PET-MAD-S 1.6 (machine-learned potential) gives FH2MgRb (space group P4/mmm) a bulk modulus of 45 GPa.
rVV10 gives K2ThBr6 (space group P-31m) (-2% uniaxial strain along [11-20]) an energy relative to the unstrained cell of 0.548 meV/atom and a uniaxial stress, positive in tension of -0.224 GPa.
DFT (PBEsol) predicts that ordered La2Se0.75S2.25 (space group Pm) has a formation energy of -2.20 eV per atom.
GW (G₀W₀@r2SCAN) gives ordered In0.5Ga0.5N (space group Cm) a calculated smallest direct gap of 1.359 eV. In the lab, In0.5Ga0.5N (alloy, wurtzite, P63mc) shows a band gap of 1.75 eV (film, 295 K, optical absorption).
HISS predicts that the Mg-La-Pd compound Mg2La2Pd (space group I4/mmm) (lattice fixed to that of Mg2Sc2Pd) has a lowest optical phonon at the zone centre (negative if imaginary) of 62.08 cm⁻¹.
DFT (PBEsol) predicts that Ga2S3 (space group Imm2) (+1% biaxial strain in the (001) plane, other dimensions held) (remark: without LO-TO splitting) has a highest zone-center phonon frequency of 391 cm⁻¹. Measurements on unstrained Ga2S3 (Cc) find a highest zone-centre phonon of 411 cm⁻¹ (powder, infrared spectroscopy).
r2SCAN meta-GGA gives half-Heusler LuNiSb (under 4 GPa) a lowest optical phonon at the zone centre (negative if imaginary) of 169.6 cm⁻¹, a mean lattice thermal conductivity at 300 K of 14.39 W/(m K) and a mean lattice thermal conductivity at 300 K with a single isotope of each element of 14.68 W/(m K). Experiment gives LuNiSb (F-43m) at ambient pressure a thermal conductivity of 5.9 W/(m K) (polycrystal, 300 K, less the electrons' part, laser flash).
DD-r2SCANH gives K2NaTa3O9 (potassium sodium tantalum oxide) (space group P-3m1) a calculated band gap of 4.28 eV.
DFT (PBEsol) predicts that YCuSnS3 (yttrium copper tin sulfide) (space group Ama2) has a lattice constant a of 10.09 Å, a lattice constant b of 12.68 Å, a lattice constant c of 3.880 Å, a density of 4.914 g/cm³, a mean distance to the nearest neighbour of 2.447 Å and a mean distance from S to its nearest neighbour of 2.312 Å.
PET-MAD-S 1.6 (machine-learned potential) gives HNaS (space group I4mm) a volume of 18.6 Å³ per atom.
HSE06 hybrid DFT predicts that SnGe3 (space group R-3m) has a volume of 25.9 Å³ per atom.
CHGNet 0.3.0 (machine-learned potential) gives the Co-Ni-Cu-Sn compound CoNiCuSn2 (space group P3m1) (biaxial ε_∥ = -1%, (11-20) plane) an energy relative to the unstrained cell of 1.122 meV/atom and a mean in-plane stress, positive in tension of -1.119 GPa.
PET-OMat-S (machine-learned potential) gives the Hf-Fe-Ni compound Hf4FeNi (space group P4/mmm) (lattice fixed to that of Ti4FeNi) (remark: without LO-TO splitting) a highest zone-center phonon frequency of 265 cm⁻¹.
PET-MAD-S 1.6 (machine-learned potential) predicts that MoSe3 (molybdenum selenide) (space group Imma) (remark: without LO-TO splitting) has a highest zone-center phonon frequency of 294 cm⁻¹.
PET-MAD-S 1.6 (machine-learned potential) gives Ag2CuPSe4 (space group I-4) a shear modulus (Hill average) of 13.07 GPa, a Young's modulus (Hill average) of 36.36 GPa, an elastic constant C11 of 72.42 GPa, an elastic constant C12 of 53.73 GPa, an elastic constant C13 of 48.34 GPa and an elastic constant C33 of 59.08 GPa.
HSE06 hybrid DFT predicts that Pd8Te (palladium telluride) (space group I4/mmm) (-1% uniaxial strain parallel to [001]) has a volume of 15.5 Å³ per atom.
TM predicts that B3AlAsSb3 (space group R3m) (on the lattice of B3AlPSb3) has a density of states within about 0.2 eV of the Fermi level of 0.276 states/eV per atom.
r2SCAN+SOC predicts that BaAuSi (barium gold silicide) (space group P6_3/mmc) has a volume of 27.0 Å³ per atom.
r2SCAN+SOC gives Ti8Pb3Ge (space group Imm2) (remark: doubtful: it includes the strain energy of another functional's geometry) a formation energy of -0.23 eV per atom.
PET-OMat-S+D3(BJ) (machine-learned potential) predicts that LuOI (space group P4/nmm) has a mean lattice thermal conductivity at 300 K of 5.717 W/(m K), a lattice thermal conductivity across the c axis at 300 K of 8.288 W/(m K), a lattice thermal conductivity along the c axis at 300 K of 0.574 W/(m K) and a mean lattice thermal conductivity at 300 K with a single isotope of each element of 5.725 W/(m K).
rev-vdW-DF2 gives Mg2CdZnO4 (space group I-42m) (+0.8% biaxial strain in the (001) plane) a volume of 13.1 Å³ per atom.
HSE06 hybrid DFT gives BeCa3N2O (space group P4/mmm) a volume of 14.2 Å³ per atom.
DFT (PBEsol) gives Ge4S4SeTe (space group P1) a volume of 32.2 Å³ per atom.
DFT (PBEsol) gives B2O3S3SnZr (space group P1) a lowest optical phonon at the zone centre (negative if imaginary) of 55.90 cm⁻¹, a mean electronic relative permittivity of 6.032 and a long-wavelength refractive index (mean over directions) of 2.456.